First-principles data

SOGGA run on PdPtSb2Sr2 (Pc), on the lattice of Sr2PdPtAs2 finished: DOS within ~0.4 eV of E_F = 0.395 states/eV per atom
LDA run on Al2InN3 (P-3m1) finished: theoretical energy gap = 2.30 eV
PET-MAD-S 1.6 (machine-learned potential) run on Po3SSr4 (Pm-3m) finished: volume = 36.8 Å^3/atom
PBEsol run on Al2Ga3P2Sb3 (R3m), +4.5% shear strain between [11-20] and [1-100] finished: strain energy per atom = 5.779 meV atom⁻¹, τ = 1.564 GPa
PBEsol run on Cl4Cs2O2Ru (I4/mmm) finished: ⟨ε_∞⟩ = 2.976, polarization-averaged long-wavelength refractive index = 1.725
PBEsol+D3(BJ)+SOC run on Cl2HfTe (R3m) finished: theoretical energy gap = 1.18 eV
PBEsol run on AlAsGa6Sb6 (Imm2) finished: theoretical energy gap = 0.17 eV
r2SCAN+D3(BJ) run on Al3Ga5Se7Te (P3m1), -2.25% biaxial strain in the (0001) plane, other dimensions held finished: mean distance to the closest neighbouring atom = 2.442 Å, shortest center-to-vertex distance in the Se coordination polyhedron = 2.428 Å, largest Se–ligand distance in the first coordination shell = 2.441 Å
GW (G₀W₀@r2SCAN) run on AgHfNbO5 (C2/c) finished: theoretical minimum direct band gap = 4.094 eV
PBEsol run on rhombohedral CuLaO3 finished: DOS within ~0.2 eV of E_F = 0.272 states/eV per atom
LDA run on KAlSeTe (I212121), +2.4% uniaxial strain along [010] finished: volume = 30.6 Å^3/atom
GW (G₀W₀@r2SCAN) run on ordered CdSe0.2Te0.8 (I-4) finished: theoretical energy gap = 1.52 eV [experimental value: CdSe0.2Te0.8 (alloy, F-43m): band gap 1.43 eV (photoluminescence)]
PBE0+SOC run on HfLu2O5 (C2/c) finished: theoretical energy gap = 6.94 eV
SOGGA11 run on GeSi2 (I41/amd) finished: volume = 20.7 Å^3/atom
LDA run on YCuMnGe2 (I-4m2) finished: volume = 16.1 Å^3/atom
PET-OMat-S (machine-learned potential) run on CdFe2Y3 (P4/mmm), on the lattice of Y3Fe2Zn finished: lowest optical-branch frequency at the BZ center (negative for an imaginary mode) = 56.40 cm^-1